DFT results

According to an optimally tuned hybrid with spin-orbit coupling, Ta2Rb3AsS11 in #9 (geometry: r2SCAN-rVV10) has a calculated band gap of 3.29 eV. As measured, Ta2Rb3AsS11 (Cc) has an optical gap of 2.21 eV (powder, electronic absorption spectroscopy). According to LC-ωPBE, Pb3B3O10N in #62 (based on the r2SCAN crystal structure) has a calculated band gap of 9.59 eV. According to HLE17, Mn3Sm2Sb4S12 in #12 (based on the r2SCAN crystal structure) (remark: 4f levels left out) has a calculated band gap of 1.64 eV. In experiments on it, the optical gap is 1.5 eV. At the HSE level, AgSbO3 in Fd-3m shows a calculated band gap of 2.15 eV. As measured, it has a band gap of 2.3 eV (powder, spectroscopic ellipsometry). According to mTASK, SbSBr in #62 (geometry: r2SCAN-rVV10) has a calculated band gap of 2.72 eV. As measured, it has a band gap of 2.22 eV. According to r2SCANh, monoclinic Ga2O3 (based on the r2SCAN crystal structure) has a calculated band gap of 3.94 eV. In the lab, it shows a band gap of 4.6 eV (beta, monoclinic, powder, 300 K, diffuse reflectance). According to MS2, Al2Mg3Si3O12 in #230 has a calculated band gap of 5.63 eV. Experiment gives it a band gap of 8.7 eV (pyrope, 300 K, normal-incidence specular reflectance). According to B3LYP, BaPdI4O12 in #1 (based on the r2SCAN crystal structure) has a calculated band gap of 4.14 eV. In the lab, BaPdI4O12 (P1) shows a band gap of 1.97 eV (UV-vis diffuse reflectance). At the HSE level, marcasite-type RuP2 in Pnnm shows a calculated band gap of 1.05 eV. In the lab, RuP2 (Pnnm) shows a band gap of 0.8 eV (298 K, handbook value). According to optB88-vdW, SnGaKSe4 in #23 has a calculated band gap of 1.39 eV. Experiment gives SnGaKSe4 (γ, cubic, Pa-3) a band gap of 2.1 eV. At the HSE level, trigonal SbI3 (geometry: r2SCAN-rVV10) shows a calculated band gap of 2.60 eV. In experiments on it, the band gap is 2.3 eV. At the BLYP level, perovskite BaZrS3 in Pnma shows a calculated band gap of 1.16 eV. In the lab, BaZrS3 (Pnma) shows a band gap of 1.88 eV (powder, diffuse reflectance).